Simulation summary

With Stillinger-Weber (force field), we obtain for Cd4Hg2S3TeSe2 (Cm, monoclinic) (-1.2% biaxial strain in the (001) plane) a lowest optical-branch frequency at the BZ center (negative for an imaginary mode) of 52.33 cm⁻¹.
Calculations on intermetallic SrNiAuZn2 (Cmcm, orthorhombic) with PBEsol yield a lowest optical-branch frequency at the BZ center (negative for an imaginary mode) of 50.84 cm⁻¹.
With r2SCAN, we obtain for the lanthanum iridium germanide LaIrGe (P4/nmm, tetragonal) a DOS within ~0.2 eV of EF of 0.610 states/eV per atom.
With TM, we obtain for intermetallic V2Ta (P-3m1, trigonal) a formation enthalpy of 0.06 eV/atom.
With HSE03, we obtain for intermetallic TiNbIn (I4mm, tetragonal) a calculated band gap of 0.00 eV.
With PET-MAD-S 1.6 (machine-learned potential), we obtain for PbGe3O8 (P2/m, monoclinic) a bulk modulus B of 207 GPa.
With PBEsol, we obtain for the indium nitride In2N (P63mc, hexagonal) (on the lattice of Sc2N) a DOS within ~0.2 eV of EF of 0.225 states/eV per atom.
Calculations on ordered Sc0.5In0.5N (R3m, rhombohedral) (-0.5% biaxial strain in the (0001) plane) with r2SCAN yield an ε⊥ (normal to the (0001) plane) of 0.374 %.
Calculations on ordered Mg0.8Zn0.2O (R-3m, rhombohedral) with PBEsol yield a single-crystal elastic constant C13 of 76.68 GPa, a single-crystal elastic constant C33 of 336.7 GPa, a single-crystal elastic constant C44 of 91.55 GPa, a Poisson's ratio from the Hill-averaged bulk and shear moduli of 0.232, a longitudinal sound velocity vl (polycrystalline) of 8.444 km/s and an aggregate shear-wave velocity VS of 4.988 km/s.
With LDA, we obtain for SrCaIr2Fe2Ge4 (C222, orthorhombic) (remark: doubtful: it includes the strain energy of another functional's geometry) a formation enthalpy of -0.49 eV/atom.
Experiment gives unstrained Sr2Cr3As2O2 (I4/mmm) an ordered moment of 3.1 μB (for Cr, 4 K, neutron powder diffraction). With LDA, we obtain for Sr2Cr3As2O2 (I-4m2, tetragonal) (-3% biaxial strain in the (001) plane) a DOS within ~0.2 eV of EF of 0.609 states/eV per atom, an electron spin polarization in an energy window around EF of 42.11 % and a largest local spin magnetic moment μ_spin of 3.065 Bohr magnetons.
When unstrained Rb2SnCl6 (Fm-3m) is measured, the volume is 28.94 Å³/atom (diffraction). With MACE-MPA-0 (machine-learned potential), we obtain for vacancy-ordered double perovskite Rb2SnCl6 (Fm-3m) (+1% uniaxial strain along [001]) a V/N of 31.7 A^3/atom.
With HSE06, we obtain for Rb2GeF2Cl4 (I4/mmm, tetragonal) a calculated minimum direct band gap of 4.555 eV.
With LDA, we obtain for intermetallic Ta2CoNi3 (R-3m, rhombohedral) a formation enthalpy of -0.28 eV/atom.
Calculations on Fe2Ni3Au (P4/mmm) (on the lattice of Fe2Ni3Cu) with LDA yield a net spin moment of 1.07 μB/atom.
With PET-MAD-S 1.6 (machine-learned potential), we obtain for Mg2Cd2SeTe3 (Amm2) a Hill-averaged shear modulus GH of 12.99 GPa, a Young's modulus (Voigt–Reuss–Hill average) of 35.06 GPa, a Poisson's ratio from the Hill-averaged bulk and shear moduli of 0.349, a longitudinal sound velocity vl (polycrystalline) of 3.464 km/s, an aggregate shear-wave velocity VS of 1.666 km/s and a Debye temperature from elastic constants of 174.6 K.
Calculations on BaInPdCd (R3m) with r2SCAN yield a lowest optical-branch frequency at the BZ center (negative for an imaginary mode) of 62.14 cm⁻¹.
With r2SCAN+rVV10, we obtain for the lanthanum aluminum silicide La2AlSi2 (Immm, orthorhombic) a DOS within ~0.2 eV of EF of 0.670 states/eV per atom.
Calculations on rhombohedral graphite (C) (R-3m) (+2% uniaxial strain along [11-20], other dimensions held) with GFN1-xTB (tight binding) yield an elastic strain energy of 11.99 meV/atom and a uniaxial tensile stress (negative in compression) of 22.04 GPa.
With LDA, we obtain for intermetallic RuPt2Au (P4/mmm, tetragonal) (remark: doubtful: it includes the strain energy of another functional's geometry) a formation enthalpy of 0.05 eV/atom.
Calculations on ZrV4W (F-43m) with PET-OMat-S (machine-learned potential) yield a bulk modulus B of 163 GPa.
In the lab, unstrained Li2O (antifluorite, Fm-3m) shows a highest zone-centre phonon of 520 cm⁻¹ (powder, Raman spectroscopy). Calculations on lithium oxide (P42/mnm, tetragonal) (-1.2% biaxial strain in the (110) plane) with r2SCAN (remark: without LO-TO splitting) yield an ω_max(Γ) of 730 cm⁻¹.
Calculations on In5NP3As (Imm2, orthorhombic) (-3% uniaxial strain along [100], other dimensions held) with GFN1-xTB (tight binding) yield an elastic strain energy of 7.297 meV/atom and a uniaxial tensile stress (negative in compression) of -3.218 GPa.
Calculations on ordered GaTe0.5S0.5 (R3m, rhombohedral) with MN12-SX yield a calculated minimum direct band gap of 1.401 eV.